| crystal | functional | volume [Å³/atom] | measured |
|---|---|---|---|
| cubic zinc monoselenide | DFT-PBE | 24 | volume = 22.76 Å³/atom (diffraction) |